Calculated properties

At the a model fitted to full electron-phonon transport (PBEsol, on bands fitted to HSE06's, with spin-orbit coupling) level, the gold sulfide Au2S in Pbcm (carriers: holes) shows a best power factor with holes, as a mean over directions, by a model fitted to full matrix elements of 19 μW/(cm K²).
According to r2SCAN, the lithium lutetium arsenide Li3LuAs2 in P-3m1 has a density of 5.70 g/cm³, an energy above competing phases of 4 meV/atom and a cohesive energy of 3.58 eV/atom.
According to HSE06, the potassium barium bismuth oxide KBa4Bi3O in I4/mcm has a calculated least direct gap of 1.43 eV.
Measurements on NaMgH3 (Pnma) find a volume of 11.39 Å³/atom (diffraction). According to r2SCAN, NaMgH3 in R-3c has a volume of 11.0 Å³ per atom.
According to r²SCAN, for the best-conducting or the mean polarisation, the lanthanum platinum phosphide LaPtP in P6_3/mmc (wavelength: 633, thickness: 10) has an energy of the lowest plasmon for the best-conducting or the mean polarisation of 14.50 eV.
At the a calculation of effective masses (r²SCAN on HSE06's structure, without spin-orbit coupling) level, the lithium magnesium cadmium antimonide Li2MgCdSb2 in P-4m2 shows a mean hole mass of 0.38 mₑ, a density-of-states mass of the electrons of 0.34 mₑ, an electron mass in the lightest direction of 0.22 mₑ, an electron mass in the heaviest direction of 0.44 mₑ, an electrons' distance to the next band at their edge of 0.15 eV and a density-of-states mass of the holes of 0.96 mₑ.
According to r2SCAN, the sodium zinc phosphide NaZnP in P6_3/mmc has a calculated band gap of 1.64 eV.
At the r²SCAN+rVV10 level, Ag2S4SbTm in C2 (remark: 4f moments left out) shows a magnetic moment of 0.00 μB per atom.
Experiment gives F2Sr (Fm-3m) a volume of 16.26 Å³/atom (diffraction). According to r2SCAN, fluorite-type F2Sr has a volume of 16.1 Å³ per atom.
At the at 0 K, r²SCAN level, Na3S3SeV in Cc shows a largest clamped Pockels coefficient r of 11.27 pm/V, a largest clamped n³r of 144.5 pm/V and a largest clamped n³r over the permittivity along the field of 10.35 pm/V.
At the r2SCAN level, the lanthanum palladium boride La2Pd6B in P4/mmm shows a density of 9.73 g/cm³, an energy above competing phases of 57 meV/atom, a cohesive energy of 5.01 eV/atom and a states at Fermi level of 0.44 per eV per atom.
At the r²SCAN with independent particles and HSE06's gap, at 1310 nm level, WSb2O6 in Pc (gap: HSE06, wavelength: 1310, thickness: 500) shows a refractive index at 1310 nm, if that lies below the direct gap of 2.32 and a birefringence at 1310 nm, if that lies below the direct gap of 0.154.
According to vdW-DF-cx, BrOTm in P4/nmm has a volume of 19.4 Å³ per atom.
At the r2SCAN level, the calcium gallium tin nitride CaGaSnN3 in R3m shows a volume of 12.6 Å³ per atom.
At the PBEsol with the coupling to phonons level, PtGa in Pnma shows a Sommerfeld coefficient γ of 2.19 mJ/(mol K²).
At the r2SCAN level, the potassium strontium niobium oxide KSrNbO4 in P4/nmm shows a strongest infrared line of 64 cm⁻¹, a strength of the strongest infrared line of 4131 km/mol per formula unit, a strength per volume of all the infrared lines of 88.68 km/mol per Å³, a share of the strongest infrared line in the strength of all of 45 % and a highest vibration at Γ, without the longitudinal shift of 804 cm⁻¹.
According to r2SCAN, wurtzite ZnO in P63mc (gap: G0W0, wavelength: 589, thickness: 500) has a calculated Kane energy of the transition across the least direct gap of 3.18 eV.
According to PBEsol, the Na-In-Sn compound NaIn2Sn in P4/mmm has a logarithmic mean energy of the phonons that couple of 7.3 meV, a London penetration depth without defects of 33 nm, a coherence length without defects of 435 nm, a spread of the superconducting gap over the Fermi surface of 30 % and a product of λ and the phonons' mean square energy of 54 meV².
At the r2SCAN level, the zirconium carbide Zr3C2 in P-3m1 shows a volume of 15.7 Å³ per atom.
At the r2SCAN level, Br2F2Ir in Cmmm shows a least plasma energy over polarisations of 2.01 eV, a share of sunlight that a flat surface absorbs of 74 %, a plasmonic quality −ε1/ε2 at 1550 nm of 0.52, a reflectance at 1550 nm of 64 % and a contrast of the reflectance between polarisations at 1550 nm of 44 points.
According to r2SCAN, the radium barium nitride RaBa3N in Cmcm has a formation energy of -0.30 eV per atom.
According to r²SCAN+rVV10, the potassium sodium aluminum selenide KNaAl2Se4 in C2 has a density of 3.30 g/cm³, an energy above competing phases of 41 meV/atom and a cohesive energy of 3.78 eV/atom.
According to PBEsol, the scandium copper hydride ScCuH in P4/nmm has a formation energy of -0.47 eV per atom.
At the a learned potential, at 300 K with vibrations, on a structure that the potential relaxed and DFT didn't level, Zr3Ti2Ir3N in P63/mcm shows a volume at 300 K with vibrations by a learned potential of 15.82 Å³ per atom.